CdMg5S6 (C2/m) by HSE → volume 18.0 Å³/atom
Al2Ga3In2Sb7 (R3m) by GGA-PBEsol → energy of formation -0.09 eV/atom
Zn2AuBaSi (I4mm) by HSE → calculated band gap 0.00 eV
hexagonal zinc telluride (P63mc), -1.2% biaxial strain in the (10-10) plane by r²SCAN (remark: without LO-TO splitting) → top optical phonon 184 cm-1; vs experimental value: unstrained ZnTe (zinc blende, F-43m): highest zone-centre phonon = 177 cm⁻¹ (single crystal, 300 K, off-resonance Raman)
stannite SnCoAg2S4, +1.6% biaxial strain in the (100) plane by HSE → net moment 0.00 μB/atom
Na2MgSiTe4 (I-42m) by HSE (remark: without LO-TO splitting) → top optical phonon 362 cm-1
NbZr2HfN4 (Pmmm) by GGA-PBEsol → bulk modulus 287 GPa
NiRuTa2 (P4/mmm) by HSE → volume 14.8 Å³/atom